Simulation summary

## cubic Laves phase EuPd2
r²SCAN+rVV10 results
maximum atom-resolved spin moment: 6.533 Bohr magnetons
experiment: ordered moment 7 μB (single crystal, for Eu, magnetization)

## BiMn2VO7 in Cm, (001) plane strained biaxially by +2%, remaining dimensions unchanged
LAK results
maximum atom-resolved spin moment: 3.792 Bohr magnetons

## FeTaSe2Te2 in P-6m2
HSE03 results
maximum atom-resolved spin moment: 2.821 Bohr magnetons

## Ni4Ta4Ge7 in I4/mmm
PBE results
maximum atom-resolved spin moment: 0.000 Bohr magnetons

## CsKCr2F8 in P4/nmm
PBE+U results
maximum atom-resolved spin moment: 2.900 Bohr magnetons

## ZnCr2O4 in Fd-3m, +2.4% biaxial strain in the (001) plane
LDA+U results
remark: not the ground state
maximum atom-resolved spin moment: 2.943 Bohr magnetons

## α-manganese telluride in P63/mmc
PBE results
maximum atom-resolved spin moment: 3.987 Bohr magnetons
mean carrier speed at the Fermi energy: 2.887 10⁵ m/s
experiment: ordered moment 5 μB (NiAs type, for Mn)

## Ni2SiO4 in Fd-3m
AM05 results
maximum atom-resolved spin moment: 1.545 Bohr magnetons
experiment: Ni2SiO4 (Pnma): ordered moment 2.08 μB (for Ni, 2 K, neutron powder diffraction)

## MnP-type FeAs in Pnma, -1.2% biaxial strain in the (010) plane
WC results
maximum atom-resolved spin moment: 1.205 Bohr magnetons
experiment: unstrained FeAs (MnP type, Pnma): ordered moment 0.51 μB (for Fe, double-helix order)

## 4H-strontium manganite in P63/mmc, +2.4% uniaxial deformation along [1-100]
PBEsol results
remark: not the ground state
maximum atom-resolved spin moment: 2.643 Bohr magnetons
elastic strain energy: 3.942 meV atom⁻¹
longitudinal stress in uniaxial tension (+) or compression (−): 4.637 GPa
experiment: unstrained SrMnO3 (cubic, Pm-3m): ordered moment 2.6 μB (for Mn, 77 K)

## LiLuMn3O8 in P3m1
r²SCAN results
maximum atom-resolved spin moment: 2.900 Bohr magnetons

## CoPtF4 in Cmmm, using the CoNiF4 cell parameters
PBEsol+U results
remark: doubtful: the run may have ended in a false, metastable or unconverged electronic or spin state
maximum atom-resolved spin moment: 2.686 Bohr magnetons

## TiMn4Fe3O12 in Im-3
PBE+U results
maximum atom-resolved spin moment: 3.710 Bohr magnetons

## BaCoF4 in Cmc21
PBEsol results
maximum atom-resolved spin moment: 2.677 Bohr magnetons
experiment: ordered moment 3.4 μB (for Co, 4.7 K)

## CaMgMn2Bi4 in Pmm2
r²SCAN results
maximum atom-resolved spin moment: 4.166 Bohr magnetons

## YCrO3 in Pnma, -1% biaxial strain in the (100) plane
PBEsol results
remark: not the ground state
maximum atom-resolved spin moment: 2.978 Bohr magnetons
experiment: unstrained YCrO3 (orthorhombic perovskite, Pnma): ordered moment 3 μB (for Cr, neutron diffraction)

## VNbAs2Cl2 in P2/m, +3% biaxial strain in the (010) plane
HSEsol results
maximum atom-resolved spin moment: 2.320 Bohr magnetons

## FeAl2F9 in P-3m1, (0001) plane strained biaxially by +2%, remaining dimensions unchanged
PBE results
maximum atom-resolved spin moment: 4.184 Bohr magnetons
avg. in-plane stress (+ = tension): 4.671 GPa

## MgCoO2 in Pmmm
MS2 results
maximum atom-resolved spin moment: 2.542 Bohr magnetons

## FePb2TaO6 in Fm-3m
LAK results
remark: not the ground state
maximum atom-resolved spin moment: 4.189 Bohr magnetons
experiment: FePb2TaO6 (alloy, R3m): ordered moment 3.08 μB (for Fe, 10 K, neutron powder diffraction)

## Li2MnCl4 in Fmmm, biaxial ε_∥ = +3%, (001) plane
LDA results
maximum atom-resolved spin moment: 4.232 Bohr magnetons

## KNaNiF4 in P4/mmm
r²SCAN results
maximum atom-resolved spin moment: 1.730 Bohr magnetons

## Cs4CdNi3F12 in R-3m
LAK results
maximum atom-resolved spin moment: 1.765 Bohr magnetons

## InTiF4 in P-43m
HSE06 results
maximum atom-resolved spin moment: 0.906 Bohr magnetons